- Be2PN3 (Cmc2_1): DFT (r2SCAN) density 3.23 g/cm³, energy above competing phases -164 meV/atom, cohesive energy 5.39 eV/atom
- PbTl2CuLi5 (Cmmm): DFT (r2SCAN) net magnetic moment 0.00 μB per atom
- FeNaIO6 (C2): r2SCAN+U density 4.37 g/cm³, energy above competing phases 50 meV/atom
- NaGeO5As (C2/c): the RPA on the volume (on PBEsol's orbitals) volume by the RPA 11.06 Å³ per atom
- rhombohedral barium metatitanate: r2SCAN+rVV10 volume 12.8 Å³ per atom [expt.: volume 12.85 Å³/atom (diffraction)]
- Ta2HfO6F2 (Cmm2): hybrid DFT (HSE06) calculated least direct gap 5.19 eV
- BiCl3 (P21/m): r2SCAN+D4 volume 26.0 Å³ per atom [expt.: BiCl3 (Pna21): volume 27.58 Å³/atom (diffraction)]
- VCrF5 (C2/c): r2SCAN+rVV10 density 3.71 g/cm³, energy above competing phases 55 meV/atom, cohesive energy 4.92 eV/atom
- thallium lead trichloride (R3c): HSEsol calculated least direct gap 3.84 eV, density 5.23 g/cm³, energy above competing phases 27 meV/atom
- Sc2RuB6 (Pmma): DFT-PBE formation energy -0.76 eV per atom
- cesium hexachlororhenate(IV) (Fm-3m): r2SCAN+rVV10 density 4.20 g/cm³, energy above competing phases -134 meV/atom, cohesive energy 3.65 eV/atom
- BaPoO3 (R3c): hybrid DFT (HSE06) formation energy -1.79 eV per atom